First-principles data

Within BEEF-vdW, IrSeBr (Pmmn, #59) (at 2 GPa) is found to have a volume of 23.7 Å³/atom. FeCoNi3 (R3m) (at 8 GPa) was studied in MEAM (force field), where its volume equals 10.8 Å³/atom. When unstrained Ca3SiO (Pnma) is measured, the volume is 20.98 Å³/atom (diffraction). Ca3SiO (Imma, #74) (+2% uniaxial strain along [100]) was studied in MS-B86bl, where its volume equals 22.0 Å³/atom. Within DFT-r2SCAN, ordered Fe3Sn0.5Si0.5 (P4/mmm, #123) (no spin) (remark: doubtful: it relaxed to a cell whose proportions differ from the given one's by over 8%) is found to have a volume of 11.5 Å³/atom. As measured, Pu (P21/m) has a volume of 20.03 Å³/atom (diffraction). plutonium (Pu) (Fddd, #70) was studied in HISS (remark: doubtful: it relaxed to a cell whose proportions differ from the given one's by over 8%), where its volume equals 17.2 Å³/atom. Measurements on YTaO4 (P2/c) find a volume of 12.21 Å³/atom (diffraction). Within DFT-PBEsol, yttrium tantalate (YTaO4) (P-4m2, #115) is found to have a volume of 11.2 Å³/atom. Within PET-OMAD-S (machine-learned potential), In3GaP3Sb (Cm) (-1.5% uniaxial strain along [010]) is found to have a volume of 25.8 Å³/atom. ordered Nb3Ga0.5Al0.5 (P-6m2, #187) was studied in DFT-r2SCAN, where its volume equals 17.4 Å³/atom. As measured, BaAl2O4 (P6322) has a volume of 14.82 Å³/atom (diffraction). paraelectric barium aluminate was studied in MACE-MPA-0 (machine-learned potential), where its volume equals 15.5 Å³/atom. La2SnI2 (R-3m, #166) was studied in HSE06+D3, where its volume equals 40.8 Å³/atom. RhRu5 (Cmmm) was studied in HSEsol, where its volume equals 13.0 Å³/atom. MoFeIrGe (F-43m, #216) was studied in DFT-r2SCAN (remark: not the ground state), where its volume equals 13.9 Å³/atom. Within PET-OMat-S (machine-learned potential), In4PAsSb2 (C2, #5) is found to have a volume of 32.1 Å³/atom. TiSiGe (P2/c, #13) (-4.5% biaxial strain in the (010) plane) was studied in DFT-PBEsol, where its volume equals 13.5 Å³/atom. As measured, GeO2 (P42/mnm) has a volume of 9.21 Å³/atom (diffraction). germanium dioxide (GeO2) (Pbca, #61) was studied in rigid-ion Morse (force field), where its volume equals 9.7 Å³/atom. Sr3HfTiO7 (I4mm, #107) (+0.75% biaxial strain in the (110) plane) was studied in DFT-PBEsol, where its volume equals 13.8 Å³/atom. Hf2Zr2CN3 (P3m1, #156) (at 1.5 GPa) was studied in DFT-PBEsol, where its volume equals 11.7 Å³/atom. GaSF (P3m1, #156) (at 1 GPa) was studied in r²SCAN+D3(BJ), where its volume equals 18.6 Å³/atom. Within rev-vdW-DF2, LaFCl2 (R3m, #160) (+0.5% uniaxial strain along [1-100]) is found to have a volume of 24.0 Å³/atom. tantalum phosphide (TaP) (P-62m, #189) was studied in SCAN, where its volume equals 17.6 Å³/atom. Within DFT-HSE06, NaLiBeGeSe4 (I-4, #82) (+0.5% uniaxial strain along [001]) is found to have a volume of 23.1 Å³/atom. Within DFT-PBEsol, CuInSn (P4/nmm) is found to have a volume of 20.9 Å³/atom. Hf2Zr2S7Se (P3m1, #156) (+1% uniaxial strain along [0001]) was studied in r²SCAN+D3(BJ), where its volume equals 23.0 Å³/atom. Within DFT-r2SCAN, TiNi2Pt (P4/mmm) is found to have a volume of 12.7 Å³/atom.